{"compound": "ordered HgSe0.25Te0.75", "space_group": "P-43m", "system": "-1.2% uniaxial strain along [111]", "method": "Stillinger-Weber (force field)", "cell volume per atom [A^3/atom]": 32.1}
{"compound": "austenite (iron)", "method": "DFT (r2SCAN)", "remark": "not the ground state; doubtful", "cell volume per atom [A^3/atom]": 12.3, "measured": "volume = 11.89 Å³/atom (diffraction)"}
{"compound": "Mn2FeNiP2", "space_group": "Pmc21", "method": "DFT-PBE", "cell volume per atom [A^3/atom]": 11.4}
{"compound": "CdZn3SO3", "space_group": "Pm", "method": "DFT (r2SCAN)", "cell volume per atom [A^3/atom]": 14.9}
{"compound": "NaBiO2", "space_group": "R-3m", "system": "+4.5% biaxial strain in the (10-10) plane", "method": "DFT-PBE", "cell volume per atom [A^3/atom]": 16.6, "measured": "unstrained NaBiO2 (C2/c): volume = 15.60 Å³/atom (diffraction)"}
{"compound": "VFe2Al", "space_group": "Fm-3m", "method": "DFT (LDA)", "cell volume per atom [A^3/atom]": 10.9}
{"compound": "AuTlTe2", "space_group": "I-4m2", "system": "-0.75% biaxial strain in the (001) plane", "method": "DFT-PBEsol", "cell volume per atom [A^3/atom]": 28.4}
{"compound": "rutile-type PdF2", "space_group": "P42/mnm", "method": "DFT-PBEsol", "cell volume per atom [A^3/atom]": 13.4, "measured": "volume = 13.87 Å³/atom (diffraction)"}